Calculated properties

Calculations on cubic CaCl2 (calcium chloride) (Fm-3m) with PBE yield an atomic volume of 26 A^3/atom. When CaCl2 (Pnnm) is measured, the volume is 28.09 Å³/atom (diffraction).
Calculations on ZrAgZnC2 (I-4m2) (-1.6% biaxial strain in the (001) plane) with PBE yield an atomic volume of 19 A^3/atom.
Calculations on monoclinic NbW2CN2 (C2) with PBEsol yield an atomic volume of 10 A^3/atom.
With MEAM (force field), we obtain for monoclinic Mn2Fe3Ni5 (P2/m) (under biaxial strain of -1.5% in the (001) plane) (remark: doubtful: it relaxed to a cell whose proportions differ from the given one's by over 8%) an atomic volume of 11 A^3/atom.
Calculations on monoclinic Y3Sc2Ga3N8 (Cm) with r²SCAN yield an atomic volume of 13 A^3/atom.
With rigid-ion Morse (force field), we obtain for orthorhombic ZrSi3O8 (Immm) an atomic volume of 10 A^3/atom.
With GFN1-xTB (tight binding), we obtain for orthorhombic ordered In0.25Ga0.75P (Amm2) an atomic volume of 23 A^3/atom.
Calculations on cubic Na2O (sodium oxide) (Pn-3m) with SevenNet-l3i5 (machine-learned potential) yield an atomic volume of 22 A^3/atom. In experiments on Na2O (Fm-3m), the volume is 14.25 Å³/atom (diffraction).
Calculations on monoclinic Hf2ZrCN2 (Pm) with PET-MAD-S 1.6 (machine-learned potential) yield an atomic volume of 12 A^3/atom.
Calculations on orthorhombic ordered In0.25Ga0.5Al0.25Sb (Pmm2) (-0.5% uniaxial strain parallel to [100]) with PBEsol yield an atomic volume of 30 A^3/atom.
With EAM (force field), we obtain for Ni5CuAl6 (Cmmm) an atomic volume of 13 A^3/atom.
Calculations on Al6N5Sb (Cm) with PBE yield an atomic volume of 14 A^3/atom.
With PBE, we obtain for BaTiS2H2 (Pmm2) an atomic volume of 15 A^3/atom.
With CHGNet 0.3.0+D3(BJ) (machine-learned potential), we obtain for α-Bi2O3 (P21/c) (+3% biaxial strain in the (010) plane) (remark: doubtful: it relaxed to a cell whose proportions differ from the given one's by over 8%) an atomic volume of 17 A^3/atom. Experiment gives unstrained Bi2O3 (P21/c) a volume of 16.51 Å³/atom (diffraction).
Calculations on tetragonal NaSmS2 (P4/mmm) with PBE yield an atomic volume of 23 A^3/atom.
Calculations on orthorhombic TiSiCSn (Pmm2) with vdW-DF-cx yield an atomic volume of 17 A^3/atom.
With PBEsol, we obtain for monoclinic PdNi3Si4 (Pm) an atomic volume of 13 A^3/atom.
Calculations on rhombohedral ordered ScIn0.5Al0.5O3 (R3) (under biaxial strain of -2% in the (0001) plane) with MACE-MPA-0 (machine-learned potential) yield an atomic volume of 11 A^3/atom.
With optB88-vdW, we obtain for wurtzite gallium nitride (P6_3mc) an atomic volume of 12 A^3/atom. As measured, it has a volume of 11.52 Å³/atom (diffraction).
With LDA, we obtain for rhombohedral ordered Cd0.5Zn0.5Se0.5Te0.5 (R3m) an atomic volume of 27 A^3/atom.
With PBEsol, we obtain for tetragonal SrMnBi2 (P4/nmm) an atomic volume of 28 A^3/atom. Measurements on SrMnBi2 (I4/mmm) find a volume of 30.32 Å³/atom (diffraction).
With revTPSS, we obtain for Hf2Rh (I4/mcm) an atomic volume of 19 A^3/atom.
Calculations on rhombohedral LiAsF6 (lithium hexafluoroarsenate) (R-3) (-1% uniaxial strain parallel to [11-20]) with PBEsol yield an atomic volume of 12 A^3/atom.
With PBEsol, we obtain for rhombohedral FeCoSi4 (R-3m) (P = 15 GPa) an atomic volume of 12 A^3/atom.